crystal, space group, system, functional, remark, theoretical band gap [eV], lab value
Au1 Li1 O2 Pd1, Imm2, -, LDA, -, 0.16, -
SnGeSeS, Pm, 1 + 1 superlattice, HSE06, "doubtful: the step to a band edge, which was taken from another method's bands, may not hold here", 0.21, -
Mg3 S2 Se4 Zn3, Pmn2_1, 2/2 SL, r2SCAN, -, 2.66, -
ZrTe2, -, "sheet, two layers, turned 180°, Te over Te", PBE, -, 0.00, -
Al2 Mn1 Ni3 Zn2, P4mm, 2/2 SL, PBE, -, 0.00, -
Ag1 Ga1 S1 Se1, P-4, 2/2 SL, PBEsol, -, 0.55, "Ag1 Ga1 S1 Se1 (alloy, I-42d): band gap = 2.33 eV (nanostructure, UV-vis absorption edge extrapolation)"
Al1 As4 Ga1 In2, Pm, -, B3LYP, -, 0.90, -
AgAuCu2Sn2, P4/mmm, 2 + 2 superlattice, LDA, -, 0.00, -
HfSnO4, P21/c, -, r2SCAN, -, 3.05, -
Ba2 Se3 Sr2 Te1, P4/mmm, 1/1 SL, WC, -, 1.87, -
yttrium oxide chloride (YOCl), P4/nmm, -, GW (G0W0 from PBE), -, 6.38, -
Ge1 Si3 Ta2 Zr2, Pm, -, LDA, -, 0.00, -
N1 Nb2 O1, R-3m, -, PBE, -, 0.00, -
O3 P1 V1, -, "ultrathin sheet, bilayer, 180° twist, O on top of O", LDA, "doubtful: the cells may be in different spin or electronic states, so their differences needn't come from the stated change", 0.50, -
Pd1 Pt1 Sr1, Imma, 1/1 SL, vdW-DF2, -, 0.00, -
ordered Mg0.5Zn0.5Te, P-4m2, -, HSE06@PBE, -, 2.41, -
molybdenum(IV) selenide (MoSe2), -, ultrathin sheet, r2SCAN, -, 1.66, -
Br1 Cd2 Cl1 H2 O2, P3m1, 1/1 SL, LDA, -, 1.41, -
Mo1 Se1 Te1, -, ultrathin sheet, LDA, -, 1.35, -
Ga1 Li2 Sb1, Fm-3m, -, LDA, doubtful: the gap is so narrow that the bands may be crossed or inverted, 0.08, -
Se1 Sn1 Te1, -, "ultrathin sheet, bilayer, 0° twist, Te atop Se", LDA, -, 0.00, -
InGa3P4, Pmm2, -, PBEsol, -, 1.28, -
galena (lead sulphide), Fm-3m, -, LDA, -, 0.36, band gap = 0.4 eV (298 K)
Hf2 Li4 Ta1 V1, Pmm2, 1/1 SL, PBEsol, -, 0.00, -
Cs1 P1 Sn1, P6_3mc, -, r2SCAN, -, 0.83, -
Al1 B1 P4 Sc2, Pm, -, PBE, -, 0.00, -
Hg1 Mg1 Se1 Te1, Pmm2, -, PBE, -, 0.38, -
SnS2, -, "sheet, two layers, turned 180°, S over S", HSE06+D3(BJ), -, 2.31, -
Al2 Bi1 Sb1, P-4m2, -, r2SCAN+D3(BJ), -, 1.08, -
As1 Br1 Cd2, -, "ultrathin sheet, bilayer, 180° twist, Cd on top of Cd", HSE06, -, 0.26, -
dimagnesium silicide (Mg2Si), Fm-3m, -, HSE06, -, 0.59, band gap = 0.77 eV (cubic)
Al1 As1 Ga1 P1, Pm, 3/3 SL, HSE06, -, 2.02, -